Calculations on Pb5Si7 (P3m1) with PET-OMAD-S (machine-learned potential) (remark: doubtful: it relaxed to a cell whose proportions differ from the given one's by over 8%) yield a volume of 27.4 Å^3/atom.

Calculations on MgNbNi2 (P4/mmm) with LDA yield a volume of 13.2 Å^3/atom.

With r2SCAN+D3(BJ), we obtain for CaPdF6 (Fm-3m) a volume of 17.6 Å^3/atom. Experimentally, CaPdF6 (R-3) has a volume of 14.18 Å³/atom (diffraction).

Calculations on FrPtH (Cmcm) with optB88-vdW yield a volume of 27.0 Å^3/atom.